Calculated properties

| Formula | Space group | Case | experiment | Theory | Remark | Result |
|---|---|---|---|---|---|---|
| CoNiO2 | R-3m | - | - | DFT-PBE | - | volume 9.3 Å³ per atom |
| Ta5TiC3Si3 | Cm | -2.25% (001) biaxial strain | - | DFT-PBEsol | - | longest distance from C to its first shell of neighbours 2.412 Å; strain normal to the (001) plane 2.586 % |
| Cd4ZnS3Se2 | R3m | - | - | DFT-PBEsol | - | volume 25.0 Å³ per atom |
| CoAgCu6 | P4/mmm | -1% biaxial strain in the (001) plane | - | DFT-PBE | - | net magnetic moment 0.14 μB per atom |
| BN | P-6m2 | +3% biaxial strain in the (0001) plane | unstrained BN (hexagonal, P63/mmc): highest zone-centre phonon 1370 cm⁻¹ (Lorentz oscillator parameters from literature infrared data) | r2SCAN+rVV10 | without LO-TO splitting | highest zone-center phonon frequency 1208 cm⁻¹ |
| CuS2 | Pa-3 | -3% [111] uniaxial strain, lateral dimensions fixed | - | DFT (LDA) | - | density of states within about 0.4 eV of the Fermi level 0.490 states/eV per atom |
| ZrGeO4 | Cmmm | - | - | DFT-PBEsol | - | lattice constant a 6.537 Å; lattice constant b 6.679 Å; lattice constant c 3.060 Å; density 5.664 g/cm³; mean distance to the nearest neighbour 1.942 Å |
| ilmenite-type CdSnO3 | - | - | - | PBE+D3(BJ) | - | formation energy -1.35 eV per atom |
| GaAlO3 | Cm | uniaxially strained by +3% along [100] | - | GLLB-SC | doubtful | hole mass (harmonic mean over directions) 5.716 m_e |
| 1T-NiTe2 | - | - | - | PBE+D3(BJ) | - | lowest optical phonon at the zone centre (negative if imaginary) 87.50 cm⁻¹ |
| ε-CoSi | - | - | highest zone-centre phonon 420 cm⁻¹ (single crystal, infrared reflectivity) | GFN1-xTB (tight binding) | without LO-TO splitting | highest zone-center phonon frequency 410 cm⁻¹ |
| MoN | P63/mmc | +0.8% (0001) biaxial strain | - | PET-OMAD-S (machine-learned potential) | - | energy relative to the unstrained cell 2.271 meV/atom; mean in-plane stress, positive in tension 4.582 GPa |
| ZrSnO4 | Cmmm | - | - | DFT-PBEsol | - | lowest optical phonon at the zone centre (negative if imaginary) 116.0 cm⁻¹ |
| SnGeTi2O8 | Pmmm | uniaxially strained by +0.8% along [001] | - | rigid-ion Morse (force field) | - | energy relative to the unstrained cell 0.866 meV/atom; uniaxial stress, positive in tension 3.263 GPa |
| Li3In2Bi2 | C2/m | - | - | DFT-PBEsol | - | formation energy -0.20 eV per atom |
| SbB3P4 | Amm2 | - | - | optB86b-vdW | - | calculated band gap 0.00 eV |
| Cu2NiSn | Amm2 | +1% (001) biaxial strain | - | DFT-PBEsol | - | calculated band gap 0.00 eV |
| HfSiTe | P4/nmm | - | - | DFT-PBE | doubtful | density of states within about 0.2 eV of the Fermi level 0.135 states/eV per atom |
| SiC | P63/mmc | - | SiC (R3m): volume 10.36 Å³/atom (diffraction) | DFT-PBE | - | volume 8.5 Å³ per atom |
| Ni3Sn | Pmmn | - | - | DFT-PBE | doubtful | density of states within about 0.2 eV of the Fermi level 0.626 states/eV per atom |
| HoY2Mn8Ge6 | Fmmm | - | - | DFT-PBE | - | volume 16.6 Å³ per atom |
| Pb2ZrTiO6 | I4mm | - | - | DFT (LDA) | - | volume 13.0 Å³ per atom |
| GaSc3N4 | P-43m | in the GaY3N4 lattice | - | DFT-PBEsol | - | calculated smallest direct gap 1.446 eV |
| CuCrSnS4 | Imma | +1.5% [100]/[001] shear strain | - | PET-OMat-S (machine-learned potential) | - | energy relative to the unstrained cell 0.691 meV/atom; shear stress 0.738 GPa |